Computed values

[DFT-r2SCAN] Nb2CP MAX phase(11-20), 4.9 Å thick: DOS near EF (about ±0.2 eV) = 0.484 states/eV per atom
[PET-OMAD-S (machine-learned potential)] Ta5W4Pd [P4/mmm], neutral Ta-on-W antisite (8-fold site), 40-atom cell, from the pure elements: ΔEf = 0.17 eV
[DFT-HSE06] Sr3MgN [R-3m, no. 166], F substituting for N (F_N), 1-in-7 replacement (remark: doubtful: it includes the strain energy of another functional's geometry): substitution energy E_sub = -5.54 eV
[MGGAC] rhombohedral barium titanate [R3m, no. 160], Mo substituting for Ti (Mo_Ti), 1-in-7 replacement: theoretical largest gap near EF = 2.307 eV, theoretical energy of the lowest unoccupied state relative to the highest occupied state = 0.000 eV [experiment: BaTiO3 (P4mm): band gap 3.3 eV (n-type)]
[DFT-PBEsol] NbTi2C3(11-20) [P-3m1, no. 164], 9.2 Å thick: DOS near EF (about ±0.2 eV) = 0.409 states/eV per atom
[DFT-HSE06] Sc2Pd2Sn [P4/mbm, no. 127]: ΔEf = -1.04 eV/atom
[r²SCAN+D3(BJ)] WVS4 [P-3m1], Sc substituting for V, 1 in 6: lattice parameter along the a axis = 3.200 Å, c lattice constant = 24.33 Å, average distance from the dopant site to its 6 nearest neighbors = 2.509 Å, volume change per atom = 1.574 %
[DFT-r2SCAN] Ti5WZn2 [I4/mmm, no. 139]: DOS near EF (about ±0.4 eV) = 1.209 states/eV per atom
[HSE03] Rb2K4SbBi [P-6m2, no. 187], Sr substituting for Rb (Sr_Rb) (next to 3 Bi and 6 K), doped with 12.5% strontium: maximum local spin moment = 0.011 Bohr magnetons
[r²SCAN+D4] Bi3Sb3S2Te7 [P1, no. 1], freestanding sheet, 2L (remark: doubtful): ionisation energy = 4.95 eV
[DFT-PBEsol] Y6NiSn2 [P-62m, no. 189], neutral Ni antisite on the Sn site (Ni_Sn), calculated in a cell of 27 atoms (remark: doubtful): cell spin magnetic moment = 1.95 Bohr magnetons
[DFT-PBEsol] Rh3CoRu4 [P2/m, no. 10]: total magnetic moment per atom = 0.08 Bohr magnetons per atom
[DFT-r2SCAN] Sr2CoPtO6 [I4/m], (100) surface, 10.5 Å film (remark: doubtful): surface formation energy = 1.05 J m-2
[vdW-DF-C09] YScIr [Pnma], (001) surface, 4.3 Å film (remark: doubtful: it includes the strain energy of another functional's geometry): surface formation energy = 1.33 J m-2
[DFT-r2SCAN] MgLa2Y [P4mm, no. 99], neutral La vacancy (V_La) (next to 8 La and 4 Mg), calculated in a cell of 32 atoms: mean radial shift ⟨Δr⟩ of the defect's first neighbours (negative if inward) = -0.003 Å, maximum change in position of a host atom = 0.348 Å
[DFT-HSE06] RuAl2 [Fddd, no. 70], Te substituting for Ru (Te_Ru), 1-in-8 replacement: theoretical largest gap near EF = 0.283 eV, theoretical energy of the lowest unoccupied state relative to the highest occupied state = 0.283 eV [experiment: undoped RuAl2 (Fddd): band gap 0.3 eV (polycrystal, 95% dense, Arrhenius fit of resistivity above 500 K)]